| Crystal | Space group | System | experiment | Theory | Remark | Result |
|---|---|---|---|---|---|---|
| Mn2NiPt9 | No. 164 | - | - | AM05 | - | mean density of states in a window of roughly ±0.4 eV centred on EF 1.105 states/eV per atom; spin polarization near EF 1.30 %; highest spin moment of any atom 3.645 μ_B |
| NiAs-type NiS | - | - | - | PBEsol | - | mean density of states in a window of roughly ±0.2 eV centred on EF 0.638 states/eV per atom; average band velocity magnitude at EF 3.557 10⁵ m/s; Voigt–Reuss–Hill shear modulus 22.71 GPa; E_Hill 65.04 GPa; total-energy difference E − E_R3m 87.61 meV/atom; VRH Poisson's ratio 0.432 |
| AuAlSeS | No. 3 | - | - | PBEsol | - | conduction-band effective mass 0.31 mₑ |
| Zr2MoAu | No. 123 | - | - | PET-MAD-S 1.6 (machine-learned potential) | - | bulk modulus 120 GPa |
| KNaC2N2 | No. 15 | - | - | MS2 | doubtful: it includes the strain energy of another functional's geometry | mixing energy relative to NaCN and KCN in the Pmmn structure -3.040 meV/atom |
| PtAu4 | No. 87 | - | - | LDA | - | lowest zone-centre optic mode frequency (negative when imaginary) 96.61 1/cm |
| YNi4Sn | No. 65 | - | - | r2SCAN | - | formation energy -0.36 eV per atom |
| InGaMgO4 | No. 74 | - | - | HSE06 | doubtful: it includes the strain energy of another functional's geometry | formation energy -2.09 eV per atom |
| wurtzite SiGe | No. 186 | sheared by +2.4% between the [11-20] and [0001] axes | Si0.5Ge0.5 (diamond-type random alloy, Fd-3m): highest zone-centre phonon = 490 cm⁻¹ (film, 300 K, Raman scattering) | Tersoff (force field) | without LO-TO splitting | highest optical phonon frequency at Γ 452 1/cm |
| Ru5Ni | No. 187 | uniaxially strained by +2.4% along [1-100] | - | PBEsol | - | lowest zone-centre optic mode frequency (negative when imaginary) 82.85 1/cm |
| K2TiH6 | No. 189 | - | - | HSE06 | - | conduction-band effective mass 2.18 mₑ |
| Rb2CdF4 | No. 139 | +1.6% biaxial (001) strain at constant perpendicular cell length | - | r2SCAN+D3(BJ)-ATM | - | total (electronic + ionic) dielectric constant 12.8 |
| MgIn2O4 | No. 160 | - | - | r2SCAN | - | formation energy -2.13 eV per atom |
| BeZnSe2 | No. 26 | - | - | LDA | - | mean atomic volume 18.9 Å³ per atom |
| SrCaAlTaO6 | No. 216 | - | - | r2SCAN+D3(BJ) | - | average electronic part of the relative permittivity 4.024; direction-averaged n(0) 2.006; birefringence (ne − no) 0.000 |
| MgRhN | No. 123 | - | - | r2SCAN | - | mean density of states in a window of roughly ±0.4 eV centred on EF 0.530 states/eV per atom; maximum phonon frequency at Γ (simulation cell) 774.4 1/cm |